Simulation summary

DD-RSH-CAM predicts that Mg on Ba's site in tetragonal BaTiO3 (P4mm) (remark: the perfect host is probably unstable at 0 K) has a most positive stable charge of 4 e and a lowest thermodynamically stable charge state of 0.00 e.
PBE0-D3(BJ)//ωB97X-D3(BJ) gives the gas-phase dissociation SeH(SMe) → Se(SMe) + H (remark: not checked against measurements) a bond strength (BDE, 0 K) of 2.65 eV.
PBE0-D3(BJ) predicts that the gas-phase reaction SbEt3 + HF → SbEt2F + C2H6 (remark: not checked against measurements; the barrier from the reactants' complex may be much higher) has a ΔH‡ (298 K), one step, relative to separated reactants of 119.6 kJ/mol and an activation entropy at 298 K and 1 bar for a single step, relative to separated reactants of -137 J/(mol K).
HSE06 predicts that Zn on Si's site next to interstitial Cu in diamond cubic Si (Fd-3m) (in its lowest form at each charge) has a lowest eigenvalue of the elastic dipole tensor in charge state 0 (positive for lattice expansion) of 0.1 eV, a second-largest principal component of the elastic dipole tensor for charge state 0 (positive if the defect expands the lattice) of 6.0 eV and a maximum eigenvalue of the elastic dipole tensor P_ij for q = 0 (positive = expansive) of 9.6 eV.
transition-state theory on PBE0-D3(BJ) on r²SCAN+rVV10 geometries gives one Xe atom in amorphous Si46N32C26H28 (SiCN:H, [H] = 21 at.%) (remark: not checked against measurements; the glass is a bond-switching model; uncertain by an order of magnitude or more; a real film may be far more permeable; in some cells counted from a lower form of the glass, or the gas only turns or shifts at the saddle) a base-10 logarithm of the dilute-gas permeability P in mol/(m s Pa) at 25 °C, median across 5 cells of -85.8, a base-10 logarithm of the dilute-gas permeability P in mol/(m s Pa) at 200 °C, median across 5 cells of -59.4 and a base-10 logarithm of the dilute-gas permeability P in mol/(m s Pa) at 400 °C, median across 5 cells of -46.1.
r²SCAN + T-matrix and Boltzmann transport gives B_Sn in tetragonal rutile O2Sn (charge -1, B relaxed off the site, like an interstitial beside a vacancy, no free-carrier scattering, 1e20 defects/cm³) (remark: this method missed its lab check on dopants that give free carriers; the defect's scattering is probably a little low) an average phonon-defect scattering rate at 1.5 THz due to force-constant changes only of 4.1 ns⁻¹, an average phonon-defect scattering rate at 2 THz due to force-constant changes only of 17 ns⁻¹, an average phonon-defect scattering rate at 3 THz due to force-constant changes only of 120 ns⁻¹, an average phonon-defect scattering rate at 4 THz due to force-constant changes only of 130 ns⁻¹, an average phonon-defect scattering rate at 6 THz due to force-constant changes only of 170 ns⁻¹ and an average phonon-defect scattering rate at 8 THz due to force-constant changes only of 120 ns⁻¹.
r²SCAN+rVV10 gives Si0.5Ge0.5(100), with OH on each dimer's Si and H on its Ge, on alternate sides of the row, after replacing 0.8 OH per nm² by F (1.23 nm² cell) (remark: from a provisional projection; one random arrangement of the alloy) a mean ICOHP before surface modification of the Si–Ge and Si–Si backbonds that stay unbroken (surface Si that binds 1 of the added F atoms) of -5.35 eV and an average ICOHP per intact back bond to Ge or Si on the modified surface, for surface Si coordinated by 1 added F of -5.43 eV.
LDA gives rutile TiO2 with 1 Ge for Ti in 8 formula units ((101) film clamped to the lattice of RuO2, space group P-1, the ideal rutile cell's axes, single domain at 0 K and fixed strain) (remark: the same calculation in r2SCAN+rVV10 missed its lab check; undoped rutile TiO2 comes out much too soft) a smallest principal static dielectric constant ε_s,min of 99.1, a middle eigenvalue of the static dielectric tensor of 131 and a largest eigenvalue of the static dielectric tensor of 159.
When PbTa3S6 (P63/mcm) is measured, c = 14.84 Å (single crystal, single-crystal XRD of). r2SCAN predicts that PbTa3S6 (P63/mcm) has a cell parameter a of 5.804 Å and a c-axis length of 14.953 Å.
ωB97M-V//r²SCAN+rVV10 predicts that the reaction Ge-H* + AlMe3 → Ge-AlMe2* + CH4 (ligand exchange on a hydrogen-ended surface) on Ge(100)-(2×1), with one H on each dimer atom (1.28 nm² cell) (remark: not checked against measurements) has a surface reaction barrier from the adsorbed reactant, E_act of 1.13 eV, an energy of the transition state above the separated reactants of 0.50 eV, an E_b,rev referenced to the adsorbed products of 1.65 eV and an energetic span δE, max(E_j − E_i) with state j after state i, desorption included of 1.13 eV.
LAK on r²SCAN geometries predicts that an O atom (neighbours Ga at 1.85 Å (which has 4 O), Zn at 1.99 Å (4 O), Zn at 2.04 Å (4 O), Zn at 2.22 Å (4 O); 2.37 Å from the defect) at interstitial H (charge -1; as H on metal; nearest metals Zn at 1.7 Å, In at 1.9 Å, Zn at 2.3 Å, Zn at 2.9 Å and Ga at 3.1 Å) in amorphous In-Ga-Zn oxide (In:Ga:Zn = 1:1:2) (remark: such values missed their lab check; a learned potential made the glass; usually not the lowest form at this charge; includes a lasting rearrangement of the glass) has a ¹⁷O quadrupolar coupling constant C_Q of -3.36 MHz and an electric-field-gradient (EFG) asymmetry η of 0.67.
rev-vdW-DF2 predicts that the elementary step Ir(CH3C(O)CC(CH3)O)(ads) → Ir(ads) + CH3C(O)CC(CH3)O(ads) on the Ir(211) surface (remark: this method missed its lab check; no saddle, and the path may rise further) has a maximum energy along the proposed reaction path, relative to the adsorbed reactant of 0.52 eV.
non-spin-polarized r²SCAN+rVV10//rev-vdW-DF2 in VASP predicts that the reaction CH3CCHCCH3* → CH3CCHCCH2* + H* on NiAl(110) (remark: the same calculation in rev-vdW-DF2 missed its lab check; these minima needn't be the lowest) has a ΔE‡_fwd relative to the local minimum adjoining the TS on the reactant side of 0.446 eV and a barrier of the reverse reaction from the nearest minimum on the product side of the transition state of 0.416 eV.
PBEsol on HSE06 geometries predicts that F on O's site next to interstitial H in alpha-Al2O3 (R-3c) (charge -1, spin 1/2, about C1 symmetry, nucleus: Al with 5 O at 1.85 to 2.13 Å, with the most spin) (remark: this charge is never the stable one) has a quadrupole coupling constant C_Q(²⁷Al) of -8.56 MHz and a spin density integrated over the atom's Voronoi cell of 0.247 electrons.
PBEsol predicts that 6-atom Ta cluster on the Ti(0001) surface (unreacted with the surface) (remark: the same calculation in r2SCAN+rVV10 missed its lab check; the program warned about an electronic state; the slab's magnetism may be an artefact) has an energy of the heaped or upright form less the flat-lying form of -0.29 eV.
rev-vdW-DF2 predicts that the splitting of surface-bound Si2H6 into 2 surface-bound SiH3 fragments on molybdenum(110) with a pre-existing oxygen coverage of 8.0 atoms per nm² (1.12 nm² cell) (remark: not checked against measurements; the layer rearranges into a higher form than its reference, and a lower one may exist; an adsorbate has partly split; an adsorbed state may be short-lived; it may split as it lands) has a reaction energy relative to isolated adsorbed species, without coadsorbate interactions of -0.39 eV.